First-principles data

YH2F in P4/mmm was studied in HSE06@PBE, where its computed smallest direct gap equals 3.825 eV.
Within r²SCAN, In3As2Sb in P3m1 is found to have a volume of 30.7 Å³/atom.
Within SCAN, NbTaLi2O6 in C2 is found to have a computed band gap of 4.16 eV.
NiPt2IrSi2 in R-3m was studied in revPBE, where its density of states within about 0.2 eV of the Fermi level equals 0.604 states/eV per atom.
CuAu-I-type Ga2AsSb (-1% uniaxial strain along [001]) was studied in GGA-PBE, where its mean transverse strain equals 0.308 %.
Bi3Ag in Pm-3m was studied in GGA-PBE, where its computed band gap equals 0.00 eV.
A two-dimensional crystal of Ge2SSe (+2% biaxial strain in its plane) was studied in WC, where its electron affinity equals 3.51 eV.
A sheet of HfZrS2Se2 (+2% biaxial strain in its plane) was studied in HSE03, where its ionization energy equals 6.40 eV.
Within DFT-LDA, Ag2NiMn in P4/mmm (remark: without LO-TO splitting) is found to have a highest zone-center phonon frequency of 222 cm-1.
Nb4TiCN4 in C2/m was studied in PET-OMat-S (machine-learned potential), where its shear modulus (Hill average) equals 128.9 GPa, its Young's modulus (Hill average) equals 332.7 GPa, its Poisson's ratio (Hill average) equals 0.291, its longitudinal speed of sound in a polycrystal equals 7.667 km/s, its transverse speed of sound in a polycrystal equals 4.164 km/s and its elastic Debye temperature equals 624.0 K. In the lab, Nb4TiCN4 (alloy, Fm-3m) shows a Young's modulus of 460 GPa (sound velocity) and a Poisson's ratio of 0.24 (sound velocity).
Sn2Cd3Pt3 in Pmm2 was studied in rSCAN (remark: doubtful: it includes the strain energy of another functional's geometry), where its formation energy equals -0.16 eV/atom.
Sr3In3Si2TaO14 in P321 was studied in GGA-PBEsol, where its formation energy equals -2.58 eV/atom.